formula & symmetry & theory & result & measured \\
\hline
monoclinic Zr$_3$NbSi$_4$ & Pm, no. 6 & DFT-r2SCAN & resistivity ρ at 300 K 33.3 μΩ cm & - \\
monoclinic lanthanum orthoniobate (LaNbO$_4$) & C2/m, no. 12 & MACE-MPA-0 (machine-learned potential) & cell volume per atom 17.2 Å³/atom & LaNbO4 (C2/c): volume = 13.85 Å³/atom (diffraction) \\